K2NaAsCl6 in #225 (at 4 GPa) was studied in r2SCAN+D3(BJ), where its harmonic average of the effective mass of holes over crystal directions equals 1.987 m₀.
Cd4SSe2Te in #156 (+2% biaxial strain in the (0001) plane) was studied in PBEsol, where its out-of-plane strain normal to (0001) equals -1.865 %.
GaB3As2Sb2 in #156 (+0.8% uniaxial strain along [0001]) was studied in PBEsol, where its volume per atom equals 18 A^3/atom.
TaW3 in #65 was studied in PBE, where its N(E) within ~0.2 eV of E_F equals 0.374 states/eV per atom and its average v_F equals 7.445 10⁵ m/s.
When CdZnSe2 (alloy, F-43m) is measured, the band gap is 2.1 eV (experimental value quoted from Adachi's 2009 compilation). Within vdW-DF-cx, CdZnSe2 in #156 is found to have a theoretical minimum direct energy gap of 0.800 eV.
CuPb2Sn2 in Ccc2 was studied in PBEsol, where its theoretical VBM–CBM gap equals 0.0 eV.
Within PBEsol+SOC, Li3Ag2 in #123 is found to have a N(E) within ~0.2 eV of E_F of 0.317 states/eV per atom.
Within MACE-MPA-0 (machine-learned potential), MgGd in Pm-3m (on the lattice of MgSc) is found to have an arithmetic mean of the Voigt and Reuss shear moduli of 38.75 GPa, a Young's modulus (Voigt–Reuss–Hill average) of 98.66 GPa, an elastic stiffness coefficient c11 of 95.38 GPa, an elastic stiffness coefficient c12 of 61.04 GPa, an elastic stiffness coefficient c44 of 66.21 GPa and a Voigt-Reuss-Hill Poisson ratio ν_VRH of 0.273.
Ga4Al2NAs5 in P3m1 was studied in MACE-MPA-0 (machine-learned potential), where its arithmetic mean of the Voigt and Reuss shear moduli equals 27.39 GPa, its Young's modulus (Voigt–Reuss–Hill average) equals 73.13 GPa, its elastic stiffness coefficient c11 equals 108.6 GPa, its elastic stiffness coefficient c12 equals 64.66 GPa, its elastic stiffness coefficient c13 equals 46.05 GPa and its elastic stiffness coefficient c33 equals 134.2 GPa.
Sn2NbTiO6 in I4mm (-1.5% biaxial strain in the (001) plane) was studied in PET-MAD-S 1.6 (machine-learned potential), where its volume per atom equals 13 A^3/atom.
LiSbTe2 in R-3m was studied in PBEsol, where its elastic stiffness coefficient c13 equals 25.62 GPa, its elastic stiffness coefficient c33 equals 54.68 GPa and its elastic stiffness coefficient c44 equals 27.13 GPa.
Within PBE, B2 TiPt in #221 is found to have a N(E) within ~0.2 eV of E_F of 1.461 states/eV per atom and an average v_F of 3.799 10⁵ m/s.
In the lab, NaF (Fm-3m) shows a band gap of 11.5 eV (approximate value). villiaumite (NaF) was studied in PBE, where its theoretical VBM–CBM gap equals 6.1 eV.
ScIn3O6 in #146 (+1.6% biaxial strain in the (0001) plane) was studied in MACE-MPA-0 (machine-learned potential), where its volume per atom equals 13 A^3/atom.
Within GW (G0W0@PBE), Ge4SSeTe2 in #6 is found to have a theoretical minimum direct energy gap of 0.843 eV.
GaAl5N6 in #146 (on the lattice of InAl5N6) was studied in PBEsol, where its mean nearest-neighbor separation equals 1.930 Å and its average distance from the Ga site to its 4 nearest neighbors equals 1.981 Å.
NaBaHfBiO6 in #129 was studied in r2SCAN, where its energy per atom referenced to the F-43m atomic arrangement equals -2.371 meV/atom.
Fe2Mn in I4/mmm was studied in LAK (remark: doubtful: it relaxed to a cell whose proportions differ from the given one's by over 8%), where its net spin moment equals 3.1 μ_B/atom.
BiS2 in #12 (-0.8% uniaxial strain along [100]) was studied in PBEsol, where its electron band mass equals 0.35 m₀.
Sr2TiNbO6 in #87 (+3% biaxial strain in the (001) plane) was studied in PBE, where its N(E) within ~0.2 eV of E_F equals 0.235 states/eV per atom, its strain energy per atom equals 20.54 meV/atom and its avg. in-plane stress (+ = tension) equals 8.555 GPa.
Within LDA, CsCdClI2 in #47 (+1% biaxial strain in the (010) plane, other dimensions held) is found to have a theoretical VBM–CBM gap of 1.4 eV.
Within AM05, MgGaAlO4 in #74 (+3% biaxial strain in the (001) plane) is found to have a theoretical VBM–CBM gap of 3.6 eV.
Within PBE, NaAu in #227 (remark: without LO-TO splitting) is found to have a highest-frequency Γ mode without LO–TO splitting of 193 cm^-1.
Within PBE+U, Na2Cr2B2O7 in #11 is found to have a net spin moment of 0.5 μ_B/atom.